Computed values

[SevenNet-l3i5 (machine-learned potential)] Na2CuF4 (sodium copper fluoride) (P21/c, No. 14), under uniaxial strain of +3% in the [010] direction: volume per atom = 12.9 Å^3/atom; vs measured: unstrained Na2CuF4 (P21/c): volume = 12.26 Å³/atom (diffraction)
[DFT-PBEsol] CrAl2B2 (chromium aluminum boride) (Imm2, No. 44): volume per atom = 11.4 Å^3/atom
[GFN1-xTB (tight binding)] fluorite-type NiSi2, at a pressure of 4 GPa: volume per atom = 14.4 Å^3/atom; vs measured: NiSi2 (Fm-3m) at ambient pressure: volume = 13.17 Å³/atom (diffraction)
[DFT-r2SCAN] Hf2Ni3Si4 (hafnium nickel silicide) (Cmce, No. 64), (001)-plane biaxial strain: +2%: volume per atom = 13.6 Å^3/atom
[DFT-PBE] LuSi2 (P6/mmm): volume per atom = 18.3 Å^3/atom; vs measured: volume = 16.31 Å³/atom (diffraction)
[revPBE+D3(BJ)] Cs2AgInCl6 double perovskite (Fm-3m): volume per atom = 29.7 Å^3/atom; vs measured: volume = 28.68 Å³/atom (213 K, diffraction)
[PET-OMat-S (machine-learned potential)] Ni5Ir3Ge2Si6 (Pm, No. 6), (001)-plane biaxial strain: +2%: volume per atom = 13.8 Å^3/atom
[r2SCAN+rVV10] K2ClBr (R-3m, No. 166), (0001)-plane biaxial strain: -3%: volume per atom = 31.7 Å^3/atom
[DFT-PBE] intermetallic WMoIrPt (Pmm2, No. 25): volume per atom = 15.2 Å^3/atom
[DFT-r2SCAN] YAlO3 (yttrium aluminum oxide) (Imma, No. 74), under uniaxial strain of -0.75% in the [100] direction: volume per atom = 10.1 Å^3/atom; vs measured: unstrained YAlO3 (P63/mmc): volume = 12.34 Å³/atom (diffraction)
[DFT-PBEsol] TaNb4P5 (tantalum niobium phosphide) (P-6m2, No. 187), (0001)-plane biaxial strain: -1%: volume per atom = 15.4 Å^3/atom
[PET-OMat-S (machine-learned potential)] SnMg3S2Te2 (P4/mmm, No. 123): volume per atom = 24.6 Å^3/atom
[DFT-r2SCAN] Pb2Sn2Se3Te (P4/mmm, No. 123): volume per atom = 29.9 Å^3/atom
[GFN1-xTB (tight binding)] Bi3SbTe6 (R3m, No. 160): volume per atom = 30.2 Å^3/atom
[rigid-ion Morse (force field)] t-ZrO2, under uniaxial strain of -2.25% in the [110] direction (remark: doubtful): volume per atom = 10.8 Å^3/atom; vs measured: unstrained ZrO2 (P42/nmc): volume = 11.16 Å³/atom (diffraction)
[PET-OMat-S (machine-learned potential)] cubic perovskite BiKO3 (Pm-3m, No. 221): volume per atom = 15.8 Å^3/atom
[MACE-MPA-0 (machine-learned potential)] Li6CO (P-6m2): volume per atom = 9.9 Å^3/atom
[SevenNet-0 (machine-learned potential)] SnGeSi10 (Cm, No. 8), (001)-plane biaxial strain: +1.2%: volume per atom = 21.9 Å^3/atom
[DFT-PBE] Sn2Ge3Si3 (Cm), +1.6% uniaxial strain along [001]: volume per atom = 25.5 Å^3/atom
[PET-MAD-S 1.6+D3(BJ) (machine-learned potential)] AgNa4F3Br2 (Immm, No. 71): volume per atom = 17.8 Å^3/atom
[GFN1-xTB (tight binding)] Sn5Si7 (tin silicide) (P3m1, No. 156), (10-10)-plane biaxial strain: +1.6%: volume per atom = 26.5 Å^3/atom
[MACE-MPA-0 (machine-learned potential)] intermetallic Bi4Sn (I4/mmm, No. 139): volume per atom = 31.2 Å^3/atom
[PET-MAD-S 1.6 (machine-learned potential)] HfZrO4 (hafnium zirconium oxide) (P-4m2, No. 115), at a pressure of 4 GPa: volume per atom = 11.0 Å^3/atom
[DFT-PBEsol] Ni6GaAl (P4/mmm), -1% biaxial strain in the (001) plane: volume per atom = 10.9 Å^3/atom
[PET-OMat-S (machine-learned potential)] ZrTaInC (P-6m2): volume per atom = 17.0 Å^3/atom
[SevenNet-0 (machine-learned potential)] Cs4NiAs2Cl12 (R-3m): volume per atom = 31.3 Å^3/atom
[DFT-PBE] Li2Zn2PAs (R3m): volume per atom = 16.8 Å^3/atom
[DFT-PBEsol] ZrTi2CrC4 (zirconium titanium chromium carbide) (C2/m, No. 12), (001)-plane biaxial strain: +1%: volume per atom = 10.4 Å^3/atom
[SevenNet-0 (machine-learned potential)] Ge3Sn3N8 (P-6): volume per atom = 14.9 Å^3/atom
[PBE+D3(BJ)] BaCa3O4 (barium calcium oxide) (C2/m, No. 12), (010)-plane biaxial strain: -2.25%: volume per atom = 15.4 Å^3/atom
[DFT-r2SCAN] zinc blende NbN: volume per atom = 13.4 Å^3/atom; vs measured: NbN (Fm-3m): volume = 10.52 Å³/atom (diffraction)
[DFT-PBEsol] beta-NaFeO2-type ZnGeN2: volume per atom = 11.3 Å^3/atom; vs measured: volume = 11.40 Å³/atom (diffraction)